Formula  Symmetry  Case  Method  Result  experiment
tetragonal Zr3Ag  P4/mmm, no. 123  Zn on the Ag site, under -1% of biaxial strain in the (001) plane, 1 in 8  GGA-PBEsol  unit-cell parameter a 4.301 Å; c-axis length 4.385 Å; average distance from the dopant site to its 12 nearest neighbors 3.028 Å; relative change in volume per atom -0.366 %  -
rhombohedral Na2TiMoO6  R3, no. 146  -  GGA-PBEsol  unit-cell parameter a 5.385 Å; c-axis length 13.37 Å  -
orthorhombic Mo4IrPt3  Pmm2, no. 25  Ta on the Mo site (site 4 of 4), 12.5% Ta  DFT-LDA  unit-cell parameter a 2.725 Å; lattice constant b 4.441 Å; c-axis length 9.744 Å; average distance from the dopant site to its 12 nearest neighbors 2.758 Å; relative change in volume per atom 0.891 %  -
OsSb2  Pnnm  -  r²SCAN  unit-cell parameter a 5.967 Å; lattice constant b 6.721 Å; c-axis length 3.242 Å  a = 5.938, b = 6.696, c = 3.204 Å (298 K, diffraction, on the paper's own axes)